Computed values

BaMgAsF in P4/nmm, no. 129
functional: SevenNet-l3i5+D3(BJ) (machine-learned potential)
E_form: -2.1 eV atom⁻¹

In₂GaAlO₆ in R3, no. 146
functional: MACE-MPA-0 (machine-learned potential)
shear modulus (VRH average): 81.34 GPa
Hill-averaged Young's modulus: 210.1 GPa
second-order elastic constant C11: 320.3 GPa
second-order elastic constant C12: 146.1 GPa
second-order elastic constant C13: 92.01 GPa
second-order elastic constant C33: 241.4 GPa

WSSe, sheet
functional: RPBE
remark: without LO-TO splitting
top zone-centre optical mode: 397 cm⁻¹

SnSe, sheet
functional: optB86b-vdW
remark: doubtful
m_e*: 0.11 m_e

purple plague (AuAl₂) in Fm3̄m, no. 225, +0.8% uniaxial deformation along [001]
functional: DFT-PBE
remark: without LO-TO splitting
top zone-centre optical mode: 253 cm⁻¹

In₂GaAl₃P₆ in P4̄m2, no. 115, biaxially strained by -2% in the (110) plane
functional: DFT-PBEsol
unit-cell edge length a: 3.958 Å
c-axis length: 16.47 Å
density: 3.648 g/cm³
⟨d_NN⟩: 2.385 Å
shortest center-to-vertex distance in the Ga coordination polyhedron: 2.371 Å
maximum distance from Ga to its first-shell neighbors: 2.371 Å

ZrIr₂ in Fd3̄m, no. 227
functional: DFT-PBE
V/N: 17 Å3/atom
lab value: volume = 16.61 Å³/atom (diffraction)

ordered AlSb₀.₇₅P₀.₂₅ in P4̄3m, no. 215, +1% uniaxial deformation along [111]
functional: DFT-PBEsol
hole eff. mass (directional harmonic avg.): 0.189 m_e
E_strain: 0.805 meV atom⁻¹
tension-positive uniaxial stress: 0.994 GPa